When Pb<sub>2</sub>CuO<sub>2</sub>Br (R-3m, rhombohedral) is calculated with MACE-MPA-0 (machine-learned potential), the volume is 23.4 Å³ per atom.
We ran PBEsol on SrFeO<sub>2</sub> (P4/mmm, tetragonal) (+1.6% biaxial strain in the (001) plane) and found that its density of states within about 0.2 eV of the Fermi level is 0.464 states/eV per atom, its mean Fermi velocity is 3.376 10⁵ m/s, its spin polarisation near the Fermi level is -67.46 %, its largest spin moment on one atom is 2.695 μB, its energy relative to the unstrained cell is 5.589 meV/atom and its mean in-plane stress, positive in tension is 4.320 GPa. Measurements on SrFeO2 (P4/mmm) find an ordered moment of 3.6 μB (for Fe, at 10 K, by neutron diffraction, on a powder).
When BaAg<sub>2</sub>ZrTe<sub>4</sub> (Cmm2, orthorhombic) is calculated with PBE, the energy of formation is -0.75 eV per atom.
When InAlS<sub>3</sub> (R-3, rhombohedral) is calculated with PBEsol, the calculated smallest direct gap is 1.682 eV.